DFT results

[SOGGA11] NbAs (I4₁md), +1.2% biaxial strain in the (100) plane: volume = 18.0 Å³/atom; vs measured: unstrained NbAs (I41md): volume = 17.39 Å³/atom (diffraction)
[SOGGA11] TiMo₅ (C2/m): volume = 15.6 Å³/atom
[DFT (PBEsol)] ordered In₀.₅Al₁.₅BP₃ (P3m1): volume = 18.0 Å³/atom
[DFT (r2SCAN)] Ca₆AgAuAl₄ (I4/mmm): volume = 25.1 Å³/atom
[MS-PBEl] Al₄CO₄ (Cmc2₁), +1% biaxial strain in the (001) plane: volume = 12.8 Å³/atom; vs measured: unstrained Al4CO4 (Cmc21): volume = 12.46 Å³/atom (diffraction)
[DFT (r2SCAN)] geikielite (MgTiO₃) (R3̄), +1% biaxial strain in the (11-20) plane: volume = 10.4 Å³/atom; vs measured: unstrained MgTiO3 (R-3): volume = 10.25 Å³/atom (diffraction)
[DFT (LDA)] HfTi2SiC4 (P3m1), +1.6% biaxial strain in the (0001) plane: volume = 12.6 Å³/atom
[hybrid DFT (HSE06)] Ta₈CuRuRh₂ (I4/mmm): volume = 16.5 Å³/atom
[DFT (LDA)] Al2TeSe (C2): volume = 21.7 Å³/atom
[PET-OMAD-S (machine-learned potential)] BaF₂ (P6̄2m): volume = 17.4 Å³/atom; vs measured: BaF2 (Fm-3m): volume = 19.86 Å³/atom (diffraction)
[AM05] MgNb₂Ir₃ (P4/mmm): volume = 15.4 Å³/atom
[PBEsol+U] wakefieldite (YVO₄), -3% biaxial strain in the (001) plane: volume = 12.7 Å³/atom; vs measured: unstrained YVO4 (I41/amd): volume = 13.28 Å³/atom (diffraction)
[DFT (r2SCAN)] ordered PbS₀.₅Se₀.₂₅Te₀.₂₅ (Cm): volume = 29.3 Å³/atom
[PET-MAD-S 1.6 (machine-learned potential)] LaPdZnGe₂ (I4̄m2): volume = 19.2 Å³/atom
[DFT (r2SCAN)] Hf₈In (I4/mmm): volume = 22.2 Å³/atom
[LAK] NbCu₂Pt (P4/mmm): volume = 15.1 Å³/atom
[DFT (r2SCAN)] ordered SrTe₀.₂₅Se₀.₇₅ (Pmmm): volume = 32.6 Å³/atom
[GFN1-xTB (tight binding)] ordered Ga₀.₂Al₀.₈P (I4̄), +1.6% biaxial strain in the (001) plane: volume = 22.0 Å³/atom
[r2SCAN+rVV10] ZrPdNiGe (F4̄3m): volume = 15.2 Å³/atom
[PET-OMAD-S (machine-learned potential)] Cs₃Bi₃SeS₅ (Cm): volume = 30.2 Å³/atom
[DFT (r2SCAN)] AuPdIn (C2/m): volume = 17.6 Å³/atom
[r2SCAN+D3(BJ)-ATM] CB4Cl6O (R3m), at 3 GPa: volume = 18.1 Å³/atom; vs measured: CB4Cl6O (R3m) at ambient pressure: volume = 22.69 Å³/atom (292 K, diffraction)
[r2SCAN+SOC] Ca₃Sn (Pm3̄m): volume = 31.2 Å³/atom
[AM05+U] YScAl₄ (F4̄3m): volume = 18.8 Å³/atom
[SCAN] MgSbS₂Cl (C2/m): volume = 22.6 Å³/atom
[PET-OMAD-S+D3(BJ) (machine-learned potential)] MgTiN₂ (R3̄m), at 1.5 GPa: volume = 9.4 Å³/atom
[HSE12s+SOC] LaNi₄Ge (Cmmm): volume = 14.5 Å³/atom
[r2SCAN+SOC] BaCaZn2Cd2 (P-3m1): volume = 27.3 Å³/atom
[SG4] Ta3W2V (P4/mmm): volume = 16.3 Å³/atom
[DFT (LDA)] ordered Ga₀.₅Al₀.₅BP₂ (Pm): volume = 15.4 Å³/atom
[MS2] Y₂NO (R3̄m): volume = 14.1 Å³/atom
[hybrid DFT (HSE06)] HfTa2 (P6/mmm): volume = 20.0 Å³/atom